{"compound": "MgMnSi", "space_group": "P4/nmm", "system": "uniaxially strained by +2.4% along [001]", "method": "r2SCAN", "remark": "doubtful", "volume [Å³/atom]": 16.0}
{"compound": "LaBiO4", "space_group": "C2/c", "system": "+0.5% uniaxial strain along [010]", "method": "HSE06", "volume [Å³/atom]": 14.7}
{"compound": "Sn3Si", "space_group": "I-42d", "method": "rVV10", "volume [Å³/atom]": 26.5}
{"compound": "SrCo2GeP", "space_group": "Fmm2", "system": "chemically ordered, I4mm", "method": "PBEsol", "volume [Å³/atom]": 16.6}
{"compound": "chalcopyrite CuGaS2", "space_group": "I-42d", "system": "-3% uniaxial strain along [110]", "method": "PBEsol", "volume [Å³/atom]": 18.4, "measured": "unstrained CuGaS2 (I-42d): volume = 18.72 Å³/atom (diffraction)"}
{"compound": "Sc5Al3", "space_group": "I4/mcm", "method": "r2SCAN", "volume [Å³/atom]": 21.3}
{"compound": "inverse Heusler Fe2CoGe", "system": "uniaxially strained by +2% along [001]", "method": "r2SCAN", "volume [Å³/atom]": 11.6}
{"compound": "InGa4P2As3", "space_group": "Imm2", "system": "uniaxially strained by -1% along [010]", "method": "PET-OMat-S (machine-learned potential)", "volume [Å³/atom]": 23.5}